Simulation summary

## DyTi2Ga4 in I4/mmm, #139
r2SCAN results
mass density: 7.22 g/cc
energy relative to competing phases: 19 meV/atom
electronic density of states at the Fermi level N(EF): 0.43 per eV per atom

## CaZn3C2O8 in P21/m, #11
r2SCAN results
cell volume per atom: 10.2 Å³/atom

## GeO in P21/c, (100) surface
HSE06, with the vacuum from r²SCAN+rVV10 results
ionization energy I from DFT-HSE06: 5.54 eV
electron affinity χ calculated with HSE06: 3.01 eV

## BaZnO2 in P3121
r²SCAN+rVV10 results
mass density: 5.88 g/cc
energy relative to competing phases: 7 meV/atom
atomisation energy per atom: 4.71 eV/atom

## Sr2NBr in R-3m, #166, selenium at the bromine position
the study of a defect (r²SCAN, against HSE06's band edges, with one trapped carrier's self-interaction removed) results
E_form (mid-gap Fermi level, growth conditions favoring the defect): 0.69 eV
defect-related photoluminescence (PL) peak energy: 1.84 eV
classical carrier capture barrier ΔEb: 1.99 eV

## Pd3ThSe4 in Pm-3n, #223
r2SCAN results
ΔEf: -0.94 eV/atom

## CsPt2Pb(0001) slab in P63/mmc, #194, a different cut
r²SCAN+rVV10 results
surface energy γ: 0.56 J/m²

## GaSb doped to 10^18.5 cm⁻³ with silicon and grown at 400 °C with the anion chemical potential a fraction 0.5 of the way from the anion-poor to the anion-rich limit
VASP (PBEsol with hybrid band edges) results
log10 p (cm^-3): 18.50
log10 of the compensating charge density in e/cm³: 15.21
log₁₀ of the solute saturation concentration in cm⁻³: 18.97
solute supersaturation Δμ: -0.129 eV

## SrGaGeH in P3m1, #156
r2SCAN results
cell volume per atom: 19.2 Å³/atom

## perovskite CaSnO3
a hybrid's calculation of manganese's light (HSE06 ΔSCF on r²SCAN+U's structure, scaled to measurement) results
Eem(Mn²⁺): 2.04 eV

## TaSeS in P3m1, #156
rev-vdW-DF2 results
interlayer sliding barrier: 1.28 meV/Å²
barrier height for layer gliding (at the higher-barrier gap where there are two): 1.58 meV/Å²

## MgCu2-type LaAl2(111) slab
BEEF-vdW, on RPBE's structures results
E_ads(C) from BEEF-vdW: 2.05 eV

## L21 Ni2HfAl(331) slab, spin polarization neglected
r2SCAN results
surface energy γ: 2.16 J/m²

## 4H-SiC, doped with 10^18.5 cm⁻³ B, grown at 1500 °C with anion share 1
Our DFT code (r²SCAN) results
log10 p (cm^-3): 17.79
acceptor level EA: 0.165 eV
log10 of the compensating charge density in e/cm³: 12.88
solute supersaturation Δμ: -0.175 eV

## CaAlGeH in P3m1, #156
r²SCAN+rVV10 results
total magnetic moment per atom: 0.00 Bohr magnetons per atom

## KTeO2F in P1, #1
r2SCAN results
total magnetic moment per atom: 0.00 Bohr magnetons per atom